Relaxed structures from a DFT study of Fe on B's site in BN (P63/mmc)

They can include metastable forms and reference structures, such as a clean host or a free molecule. Learned potentials proposed many of the starting structures, and made any amorphous part.

A periodic cell (B47FeN48, charge +2, atomic moments summing to 2.6 μB), relaxed in r2SCAN+rVV10 with forces of up to 0.20 eV/Å left:
96
Lattice="3.7508 -6.4965 6.5286 -7.5016 0 6.5286 -5.001 -8.662 0" pbc="T T T"
N -3.664 -7.995 1.466
B -3.736 -9.441 1.624
B -2.45 -7.202 1.619
N -2.49 -5.773 1.65
B -3.709 -5.026 1.625
B -1.257 -0.774 1.646
B -1.231 -5.049 1.681
N -3.749 -3.602 1.696
N -1.244 -3.612 1.694
B -2.49 -2.895 1.705
B 0.007 -2.904 1.679
N -2.51 -1.452 1.704
N 0.003 -1.452 1.651
B -3.757 -12.268 4.875
N -5 -11.55 4.892
N -2.501 -11.547 4.867
B -7.496 -10.11 4.901
B -5.001 -10.105 4.89
B -2.503 -10.095 4.869
N -8.748 -9.387 4.888
N -6.249 -9.385 4.889
N -3.751 -9.382 4.873
N -1.251 -9.381 4.877
B -8.741 -7.946 4.873
B -6.248 -7.941 4.887
B -3.754 -7.938 4.886
B -1.254 -7.936 4.887
N -7.5 -7.219 4.87
N -5.001 -7.218 4.883
N -2.502 -7.218 4.886
N 0 -7.218 4.887
B -7.5 -5.776 4.879
B -5.003 -5.776 4.891
B -2.503 -5.775 4.898
B -0.01 -5.777 4.882
N -6.253 -5.053 4.881
N -3.752 -5.055 4.895
N -1.251 -5.054 4.898
N 1.249 -5.053 4.878
B -6.25 -3.611 4.887
B -3.749 -3.613 4.904
B -1.252 -3.611 4.903
N -4.999 -2.889 4.89
N -2.499 -2.89 4.909
B -4.992 -1.452 4.882
Fe -1.257 -13.728 7.202
N -2.585 -14.488 8.019
N -1.252 -12.171 7.978
B -2.543 -11.512 8.139
B -3.802 -13.697 8.154
N -6.254 -12.267 8.181
N -3.758 -12.267 8.157
B -7.504 -11.549 8.179
B -5.017 -11.538 8.177
N -9.988 -10.119 8.197
N -7.499 -10.107 8.178
N -5.006 -10.103 8.172
N -2.506 -10.09 8.197
B -8.737 -9.389 8.186
B -6.252 -9.377 8.172
B -3.766 -9.372 8.181
B -1.251 -9.373 8.209
N -8.738 -7.943 8.194
N -6.25 -7.938 8.175
N -3.753 -7.937 8.177
N -1.256 -7.938 8.207
B -7.486 -7.212 8.188
B -5.001 -7.217 8.172
B -2.509 -7.213 8.187
B -0.012 -7.222 8.216
N -7.496 -5.772 8.196
N -4.999 -5.776 8.18
N -2.505 -5.773 8.19
N -0.017 -5.778 8.205
B -6.243 -5.057 8.186
B -3.753 -5.053 8.174
B -1.267 -5.044 8.19
N -6.251 -3.615 8.194
N -3.749 -3.611 8.19
B -4.998 -2.906 8.191
B -7.47 -14.455 11.424
N -6.247 -13.714 11.396
B -6.244 -12.267 11.393
B -8.752 -12.235 11.419
N -7.499 -11.547 11.391
N -5.001 -11.548 11.402
B -7.503 -10.096 11.395
B -5.003 -10.105 11.405
N -6.253 -9.382 11.404
N -3.751 -9.384 11.41
B -6.259 -7.943 11.4
B -3.751 -7.949 11.4
N -5.001 -7.218 11.402
N -2.499 -7.221 11.404
B -5.029 -5.791 11.421
N -8.749 -13.713 11.591
